Computed values

Calculations on Cu₄GdSc [Pmna] with hybrid DFT (HSE06) yield a density of states within about 0.4 eV of the Fermi energy of 0.533 states/eV per atom, a spin polarization ratio near the Fermi energy of 2.01 % and a maximum site-projected spin moment of 7.184 Bohr magnetons. With HISS, we obtain for CoRh6Ni [I4/mmm] (on the lattice of CoRh6Pt) a density of states within about 0.4 eV of the Fermi energy of 0.629 states/eV per atom, a spin polarization ratio near the Fermi energy of -6.06 % and a maximum site-projected spin moment of 2.608 Bohr magnetons. With r²SCAN+SOC, we obtain for Ag₁₃In₃ [Amm2] (+1% uniaxial deformation along [100]) a density of states within about 0.4 eV of the Fermi energy of 0.283 states/eV per atom. With revTPSS, we obtain for pyrochlore Lu₂O₇V₂ (under 4 GPa) a density of states within about 0.4 eV of the Fermi energy of 0.320 states/eV per atom, a spin polarization ratio near the Fermi energy of 99.19 % and a maximum site-projected spin moment of 0.969 Bohr magnetons. As measured, Lu2O7V2 (Fd-3m) at ambient pressure has an ordered moment of 0.95 μB (powder, for V, 5 K, SQUID saturation moment per V). With vdW-DF2, we obtain for Ge₄HfNb₄Ti₂Zr [Amm2] (under 16 GPa) a density of states within about 0.4 eV of the Fermi energy of 0.501 states/eV per atom. Calculations on Co₄Ge₄Zr₃ [Immm] with DFT (r2SCAN) yield a density of states within about 0.4 eV of the Fermi energy of 0.679 states/eV per atom. With hybrid DFT (HSE06), we obtain for Co₂PtSc [P4/mmm] (AFM ↑↑↓↓) (remark: doubtful: the cells may be in different spin or electronic states, so their differences needn't come from the stated change) a density of states within about 0.4 eV of the Fermi energy of 0.315 states/eV per atom and an energy referenced to the solution from a parallel initial spin alignment of 74.70 meV per Co atom. With TM, we obtain for AlTi₆W₅ [Immm] (+3% uniaxial deformation along [100]) a density of states within about 0.4 eV of the Fermi energy of 1.115 states/eV per atom. Calculations on Nb₂Sb₄Si₄TaW [I4mm] with SG4 yield a density of states within about 0.4 eV of the Fermi energy of 0.292 states/eV per atom. Calculations on AgCdMgSc₃ [I4/mmm] ((110) biaxial strain, ε = -1%) with DFT (r2SCAN) yield a density of states within about 0.4 eV of the Fermi energy of 0.869 states/eV per atom, a strain energy of 1.420 meV/atom and an average in-plane stress (σ_xx + σ_yy)/2 (tensile > 0) of -0.958 GPa. Calculations on S₂Se₅TeZr₄ [P3m1] with MS1 yield a density of states within about 0.4 eV of the Fermi energy of 0.196 states/eV per atom. With hybrid DFT (HSE06), we obtain for Ba2SrY3Ag3Al3 [Imm2] a density of states within about 0.4 eV of the Fermi energy of 0.586 states/eV per atom. With DFT (r2SCAN), we obtain for CuFeGa₈Rh₆ [I4/mmm] a density of states within about 0.4 eV of the Fermi energy of 0.327 states/eV per atom, a spin polarization ratio near the Fermi energy of -0.60 % and a maximum site-projected spin moment of 1.964 Bohr magnetons. With DFT (r2SCAN), we obtain for BaO₆RhSc [P-31c] ((0001) biaxial strain, ε = -2%) (remark: doubtful: the average over energy may be far from the value at the Fermi level itself, and can even change the other way) a density of states within about 0.4 eV of the Fermi energy of 0.579 states/eV per atom and a spin polarization ratio near the Fermi energy of 31.49 %. Calculations on Ga₆MnNi₅ [Immm] (biaxially strained by +2% in the (001) plane, cell otherwise fixed) with DFT (r2SCAN) (remark: not the ground state; doubtful: it relaxed to a cell whose proportions differ from the given one's by over 8%) yield a density of states within about 0.4 eV of the Fermi energy of 0.459 states/eV per atom, a spin polarization ratio near the Fermi energy of -13.45 %, a maximum site-projected spin moment of 3.639 Bohr magnetons, a strain energy of 9.592 meV/atom and an average in-plane stress (σ_xx + σ_yy)/2 (tensile > 0) of 5.803 GPa. With HISS, we obtain for Ag₆AlMg₅ [Immm] (lattice parameters set to Mg₅Ag₆In values) a density of states within about 0.4 eV of the Fermi energy of 0.234 states/eV per atom. With DFT (r2SCAN), we obtain for Rh6CoNiAl8 [I4/mmm] (+1.5% biaxial strain in the (001) plane) a density of states within about 0.4 eV of the Fermi energy of 0.358 states/eV per atom, a strain energy of 6.508 meV/atom and an average in-plane stress (σ_xx + σ_yy)/2 (tensile > 0) of 5.389 GPa. With DFT (r2SCAN), we obtain for C₂Ge₁₀SiSn₃ [Cm] a density of states within about 0.4 eV of the Fermi energy of 0.130 states/eV per atom. Calculations on La₅O₁₂Pb₂ [C2/m] with BLYP yield a density of states within about 0.4 eV of the Fermi energy of 0.960 states/eV per atom. With DFT-PBEsol, we obtain for AuMg₂Pt₉ [P4/mmm] a density of states within about 0.4 eV of the Fermi energy of 0.771 states/eV per atom, a Hill-averaged shear modulus G_H of 75.90 GPa, a polycrystalline Young's modulus (Hill) of 204.8 GPa, an elastic modulus C11 of 295.1 GPa, an elastic modulus C12 of 197.7 GPa and an elastic modulus C13 of 188.9 GPa. With r²SCAN+D3(BJ), we obtain for STe₇W₄ [Pm] ((001) biaxial strain, ε = -1.5%) a density of states within about 0.4 eV of the Fermi energy of 0.215 states/eV per atom, a strain energy of 6.505 meV/atom and an average in-plane stress (σ_xx + σ_yy)/2 (tensile > 0) of -2.936 GPa. With hybrid DFT (HSE06), we obtain for RhCu11 [C2/m] a density of states within about 0.4 eV of the Fermi energy of 0.276 states/eV per atom. With hybrid DFT (HSE06), we obtain for AlCu₃GaHf₂Ni [P3m1] (under 7.5 GPa) a density of states within about 0.4 eV of the Fermi energy of 0.284 states/eV per atom. Calculations on Fe₈MgTa₃ [R3m] with DFT (r2SCAN) yield a density of states within about 0.4 eV of the Fermi energy of 0.660 states/eV per atom, a spin polarization ratio near the Fermi energy of 8.41 % and a maximum site-projected spin moment of 2.403 Bohr magnetons.